Computed values

TiZrO4 (R-3m), at 9 GPa | LAK | CBM effective mass 1.07 m_0
Hf2VPtSi4 (Pm, No. 6), +2% [100] uniaxial strain | DFT (r2SCAN) | average volume per atom 16 Å³/atom
SrAl2PbO6 (P4/mmm, No. 123), under 2 GPa | DFT (r2SCAN) | density of states within about 0.2 eV of the Fermi energy 0.482 states/eV per atom
ordered ZnS0.5Te0.5 (P3m1, No. 156), under 1.5 GPa | PET-MAD-S 1.6 (machine-learned potential) (remark: without LO-TO splitting) | highest Γ-point phonon frequency 302 1/cm
ordered TiSi0.5Ge0.5 (Pmmm, No. 47), +3% (001) biaxial strain, out-of-plane dimension fixed | SCAN | density of states within about 0.2 eV of the Fermi energy 0.544 states/eV per atom
orthorhombic GeS, under 2 GPa | DFT (PBEsol) | average volume per atom 19 Å³/atom; vs experimental value: GeS (Pnma) at ambient pressure: volume 20.54 Å³/atom (diffraction)
Y2O3 (P-3m1, No. 164), cell parameters taken from La2O3 | GW (G0W0@PBE) | computed minimum direct energy gap 4.436 eV; vs experimental value: unstrained Y2O3 (Ia-3): band gap 5.5 eV
Sr3SiSe (P3m1, No. 156), under 4 GPa | DFT (PBE) | average volume per atom 31 Å³/atom
KInS2 (R-3m), +0.75% biaxial strain in the (0001) plane | DFT (PBEsol) | lattice parameter along the a axis 3.906 Å | c lattice constant 21.58 Å | theoretical density 3.810 g/cc | mean nearest-neighbour (NN) spacing 2.780 Å | minimum distance from S to its nearest neighbors 2.661 Å | distance from sulfur to the furthest atom in its first coordination sphere 2.661 Å; vs experimental value: KInS2 (α-NaFeO2 type, R-3m): a = 3.875, c = 21.794 Å (normal conditions, quenched high-pressure phase)
Cd2STe (P4/mmm) | DFT (r2SCAN) (remark: without LO-TO splitting) | highest Γ-point phonon frequency 168 1/cm
CaZrNi6Si4 (P6/mmm, No. 191) | DFT (PBE) | theoretical density 6.035 g/cc | mean nearest-neighbour (NN) spacing 2.432 Å | lattice parameter along the a axis 5.100 Å | c lattice constant 7.278 Å | average distance from the Ni site to its 8 nearest neighbors 2.445 Å
Ta4RuAl11 (C222) | DFT (LDA) | ΔEf -0.3 eV/atom